Computed values

Crystal; Space group; System; expt.; Method; Result
Ti3Pd3GeSi2; P-62m; -; -; GGA-PBEsol; "C33 233.9 GPa; C44 105.5 GPa; Poisson's ratio (Voigt–Reuss–Hill average) 0.303; longitudinal sound velocity v_l (polycrystalline) 6.188 km/s; aggregate shear-wave velocity V_S 3.292 km/s; Debye temperature from elastic constants 446.0 K"
B4N2AsP; Pm, No. 6; -; -; GFN1-xTB (tight binding); cell volume per atom 9.2 A^3/atom
CdGaAlSe3Te; P1; -; -; evGW0@r2SCAN; calculated direct band gap 2.949 eV
LaCoSi; P4/nmm, No. 129; -; a = 4.064, c = 7.169 Å (polycrystal, X-ray diffraction); GGA-PBEsol; "density ρ 6.549 g/cc; avg. NN distance r_NN 2.541 Å; lattice constant a 3.991 Å; lattice parameter c 7.192 Å; La-site bond length averaged over the 8 nearest neighbours 3.022 Å"
Hg7Cu; Fmmm, No. 69; -; -; HSE; density of states within about 0.2 eV of the Fermi energy 0.354 states/eV per atom
SrAlSnH; P3m1, No. 156; -; -; PET-OMat-S+D3(BJ) (machine-learned potential); minimum optical phonon frequency ω_min at the Γ point (imaginary modes negative) 115.0 cm⁻¹
Sr2N2Cl; C2/c, No. 15; -; -; HISS; density of states within about 0.2 eV of the Fermi energy 0.126 states/eV per atom
Ba4SeTe3; Pmmm; -2.4% biaxial strain in the (001) plane; -; GGA-PBEsol; static dielectric constant ε_0 13.5